Calculated properties

formula  space group  case  method  remark  result  experiment
WCrGe2Si2  Amm2  +1% equibiaxial strain in (001)  SevenNet-0 (machine-learned potential)  -  cell volume per atom 14.0 Å³/atom  -
MoVSe4  P-6m2  -  rev-vdW-DF2  -  a-axis lattice constant 3.311 angstrom; c-axis lattice parameter 12.81 angstrom; calculated density 6.319 g/cc; average nearest-neighbor distance 2.516 angstrom  -
copper aluminum ditelluride (CuAlTe2)  P3m1  -0.5% equibiaxial strain in (0001)  LDA  -  energy relative to the unstrained structure 0.534 meV/atom; mean in-plane normal stress in the tension-positive convention -0.610 GPa  -
MgZn3Se4  R-3m  -  SevenNet-l3i5 (machine-learned potential)  -  lowest zone-centre optic mode frequency (negative when imaginary) -70.41 cm^-1  -
Au3In2  P-3m1  -2.4% biaxial strain in the (0001) plane  PBE  -  cell volume per atom 21.6 Å³/atom  -
PZT 50/50 (Pb2ZrTiO6)  Pmm2  +1% equibiaxial strain in (100)  PBEsol  -  energy relative to the unstrained structure 1.403 meV/atom; mean in-plane normal stress in the tension-positive convention 1.812 GPa  -
Cd2SeTe  P-3m1  -  PBE  -  E_form -0.38 eV/atom  -
Zr4CN3  Cmmm  +2% uniaxial strain along [001], other dimensions held  SCAN  -  electronic density of states near the Fermi level (within about 0.2 eV) 0.283 states/eV per atom  -
MnRh6Co  P-6m2  -3.6% uniaxial strain along [1-100], other dimensions held  PBE  -  average nearest-neighbor distance 2.610 angstrom; shortest Mn–neighbor distance in the first coordination shell 2.627 angstrom; longest Mn bond length in the first coordination shell 2.701 angstrom  -
Sc2Ge2Se5  P-3m1  -  LAK  -  calculated E_g^dir 1.162 eV  -
In3GaO6  R3  -1.2% equibiaxial strain in (11-20)  PBEsol  -  average electron effective mass 0.17 m0  -
TiSSe  P-6m2  -  GFN1-xTB (tight binding)  doubtful: it relaxed to a cell whose proportions differ from the given one's by over 8%  cell volume per atom 18.0 Å³/atom  -
InGaTe2  -  2D sheet  PBEsol+D3  doubtful  E_vac − E_VBM 5.26 eV  -
berlinite (aluminium phosphate)  -  -  PBEsol  doubtful: it includes the strain energy of another functional's geometry  E_form -2.72 eV/atom  formation enthalpy -1734 kJ/mol (298.15 K, HF solution calorimetry of Juza et al.)
EuSrNF  R3m  -  SevenNet-0 (machine-learned potential)  -  compression modulus 60 GPa  -
CsInClBr  P4mm  -  MACE-MPA-0 (machine-learned potential)  -  cell volume per atom 35.5 Å³/atom  -
Sc3YIn2Ga3As9  P31m  -  PBEsol  -  electronic density of states near the Fermi level (within about 0.4 eV) 0.364 states/eV per atom  -
hexagonal tungsten(VI) oxide  P6/mmm  at a pressure of 10 GPa  SevenNet-0 (machine-learned potential)  -  cell volume per atom 14.8 Å³/atom  WO3 (P6/mmm) at ambient pressure: volume 14.99 Å³/atom (diffraction)
TaHf2NbSi4  Pmmm  -  PBEsol  -  E_form -0.43 eV/atom  -
Gd2Ag3Cd8  I-42m  -  PBE+U  -  magnetic moment 0.00 μB/atom  -
In5Al3N8  C2/m  +1% equibiaxial strain in (010)  PBEsol  -  average electron effective mass 0.15 m0  -
In4AlP2Sb3  R3m  +2.25% equibiaxial strain in (0001)  LDA  -  cell volume per atom 29.9 Å³/atom  -
InNbO4  P2/c  -  PET-OMat-S+D3(BJ) (machine-learned potential)  -  cell volume per atom 12.4 Å³/atom  volume 11.96 Å³/atom (diffraction)
Pb2SnTiO6  Amm2  -  MACE-MPA-0 (machine-learned potential)  -  E_form -1.99 eV/atom  -
FePtNi6  Pmm2  -  PET-OMat-S (machine-learned potential)  -  lowest zone-centre optic mode frequency (negative when imaginary) 116.7 cm^-1  -
EuGa2B2O7  Cmcm  -  PBE+U  -  cell volume per atom 12.2 Å³/atom  -
Sc2InN3  I4/mmm  -1.5% biaxial strain in (001), no Poisson relaxation  PBE  without LO-TO splitting  highest optical phonon frequency at Γ 566 cm^-1  -
Ga8N5P3  P3m1  -  r²SCAN+D3(BJ)  -  electronic density of states near the Fermi level (within about 0.4 eV) 0.252 states/eV per atom  -
La8O8STe3  P4/mmm  -  MACE-MPA-0 (machine-learned potential)  -  cell volume per atom 21.6 Å³/atom  -
BaPb2Sn3O9  P4/mmm  +4.5% uniaxial deformation along [110], cell otherwise fixed  SevenNet-l3i5 (machine-learned potential)  -  energy relative to the unstrained structure 20.81 meV/atom; uniaxial stress σ (positive in tension) 9.982 GPa  -
KLaSn2O6  P4/mmm  -3% strain applied along the [001] axis  HSE06@PBE  -  calculated electronic band gap 3.43 eV  -
InAlO3  Imma  at 9 GPa  PET-MAD-S 1.6 (machine-learned potential)  -  cell volume per atom 9.5 Å³/atom  -